DFT results

Crystal; Space group; Case; measured; Functional; Result
Sm2C2Te; C2/c; -; -; DFT-r2SCAN; average volume per atom 21.5 A^3/atom
CaGa; R-3m; -; -; DFT-r2SCAN; "modulus of elasticity in shear 21 GPa; Young's modulus 51 GPa"
Bi₃AsTe₆; R3m, rhombohedral; -; -; r²SCAN+rVV10; lowest formation energy of an A_B + B_A antisite defect pair -0.21 eV
MnP-type NiSi; Pnma; -; NiSi (Pnma): Young's modulus = 132 GPa (average in polycrystalline thin film); DFT (LDA); "modulus of elasticity in shear 92 GPa; Young's modulus 238 GPa"
Tb5SnTe4; I4/m; -; -; r²SCAN+rVV10; "modulus of elasticity in shear 35 GPa; Young's modulus 89 GPa"
SrCa₆O(PO₄)₄; R-3m, rhombohedral; (01-12) slab; -; DFT-r2SCAN; surface formation energy 0.87 J/m²
PbCu₂O₂; C2/c, monoclinic; -; band gap = 1.7 eV (powder, optical measurement); DFT-HSE06; calculated minimum direct band gap 1.72 eV
Co₃AgN; Pm-3m, cubic; -; -; DFT-r2SCAN; B_0 201 GPa
ScNb₂O₆; P2₁/c, monoclinic; -; -; DFT-r2SCAN; formation energy -3.14 eV per atom
Li2Ni2C; P4/mmm; -; -; r²SCAN+rVV10; "modulus of elasticity in shear 52 GPa; Young's modulus 135 GPa"
hafnium trisulphide; P2₁/m, monoclinic; -; -; r²SCAN+rVV10; B_0 45 GPa
Al₂BiP; I-42d, tetragonal; -; -; DFT-r2SCAN; average volume per atom 25.6 A^3/atom
SrCu₂GeS₄; P3₁21, trigonal; -; -; DFT-HSE06; formation energy -0.94 eV per atom
scheelite-type PbWO4; I41/a; (101) surface; -; DFT-r2SCAN; surface formation energy 0.33 J/m²
Zr₇WN₈; Fm-3m, cubic; -; -; r²SCAN+rVV10; formation energy -1.76 eV per atom
Li2TaNbO6; R3; -; -; DFT-r2SCAN; net magnetization 0.00 μ_B/atom